- Cs3NaF4 in Pm-3m: GGA-PBE one-third of the trace of the high-frequency dielectric tensor 2.215, isotropically averaged refractive index n(λ → ∞) 1.488, double refraction (ne − no) 0.000
- CaCN2 in #12: HSE06@PBE calculated energy band gap 4.84 eV
- ZnGeN2 in #166, -2.4% isotropic strain within the (0001) plane: PET-MAD-S 1.6+D3(BJ) (machine-learned potential) E_strain 20.64 meV/atom, average in-plane stress (tensile positive) -15.45 GPa
- Sr2ZnAs2 in I4/mmm: WC conduction-band effective mass 0.17 m0
- MoHfN in #156, constrained to the HfMoC lattice: LDA electronic density of states near the Fermi level (within about 0.2 eV) 0.332 states/eV per atom, ⟨vF⟩ 5.801 10⁵ m/s
- L11 AgPt: revPBE ΔEf -0.04 eV per atom
- L12 ScGa3 in Pm-3m, -1.5% biaxial strain in the (111) plane: GGA-PBEsol (remark: without LO-TO splitting) top zone-centre optical mode 269 1/cm
- antifluorite K2Se in Fm-3m: vdW-DF-C09 incompressibility 19 GPa
- antifluorite Mg2Si, uniaxial strain ε = +0.8% along [111]: GGA-PBE E_strain 0.443 meV/atom, uniaxial stress (+ tensile, − compressive) 0.815 GPa
- Ga2Cu in P-3m1: SevenNet-0 (machine-learned potential) mean atomic volume 15.5 Å3/atom [experiment: Ga2Cu (P4/mmm): volume = 15.59 Å³/atom (diffraction)]
- GaIn2N3 in #139, constrained to the Sc2GaN3 lattice: GGA-PBEsol (remark: without LO-TO splitting) top zone-centre optical mode 700 1/cm
- cubic TaKO3, at 5 GPa: LDA (remark: doubtful) harmonic average of the effective mass of holes over crystal directions 1.377 m0